| compound | space group | system | theory | remark | result | experiment |
|---|---|---|---|---|---|---|
| SrZrO3 | C2/c | - | rigid-ion Morse (force field) | - | average volume per atom 16.2 Å3/atom | SrZrO3 (Pnma): volume 13.79 Å³/atom (diffraction) |
| In2TeSe | - | sheet | TM | doubtful | electron affinity χ 4.38 eV | - |
| (100)-oriented Cu₂Pd₅Ti surface | I4/mmm | 9.8 Å thick film | DFT-r2SCAN | - | avg. NN distance rNN 2.591 Å; distance between the top and bottom atomic planes of the slab 8.008 Å; shortest interatomic contact 2.529 Å | - |
| Zn3HgS3Se | Amm2 | - | DFT-PBEsol | - | average volume per atom 21.4 Å3/atom | - |
| TiSr₆O₈ | Fm3̄m | - | DD-r2SCANH | - | computed width of the largest electronic gap close to EF 6.042 eV; computed gap between the highest occupied and lowest unoccupied levels 6.042 eV | - |
| (110)-oriented PdTa₅ surface | P4/mmm | 4.6 Å thick film | DFT-HSE06 | - | computed VBM–CBM gap 0.00 eV | - |
| AuLaO₃ | P2₁/m | V_O[0] (4-fold site), 30-atom simulation cell, with respect to the elemental phases | MACE-MPA-0 (machine-learned potential) | - | formation energy 2.59 eV | - |
| (001)-oriented IrNb surface | Pmma | 4.8 Å thick film | DFT-PBEsol | - | surface formation energy 2.31 J/m^2 | - |
| Ca4Al6O13 | I-43m | P substituting for O (3-fold site), 1 in 26 | SCAN+rVV10 | - | total spin moment ms of the cell 1 μ_B; maximum local spin moment 0.359 μ_B | - |
| Zr2Ti5N7 | R-3m | Pb substituting for Ti (site 3 of 3), 20% Pb | DFT (LDA) | - | mean density of states in a window of roughly ±0.4 eV centred on EF 0.299 states/eV per atom | - |
| AuSn3Te4 | R3m | neutral Te-on-Sn antisite (site 1 of 3), 32-atom cell | DFT-r2SCAN | - | average outward breathing displacement of the defect's nearest neighbours 0.016 Å; maximum host-atom displacement 0.184 Å | - |
| Rh₄MoZr₅ | P4/mmm | - | DFT-PBEsol | - | elastic constant C33 264.7 GPa; elastic constant C44 43.51 GPa; isotropic Poisson ratio (VRH) 0.381; polycrystalline longitudinal elastic wave velocity vl 5.087 km s⁻¹; polycrystalline transverse sound velocity 2.230 km s⁻¹; Debye temperature ΘD from the average sound velocity 289.6 K | - |
| CrZrBa₂O₆ | Fm3̄m | - | DFT-HSE06 | doubtful: the cells may be in different spin or electronic states, so their differences needn't come from the stated change | maximum local spin moment 2.000 μ_B | - |
| KAsSeO6 | P312 | (11-20) surface, 9.7 Å film | DFT-PBEsol | - | electron affinity χ 5.17 eV | - |
| YPdZnGe2 | I-4m2 | Si substituting for Ge, 1 in 10 | DFT-PBEsol | - | substitutional energy -0.28 eV | - |
| Ti5VRh6 | Immm | (001) surface, 12.1 Å film | vdW-DF3-opt1 | doubtful: it includes the strain energy of another functional's geometry | surface formation energy 2.48 J/m^2 | - |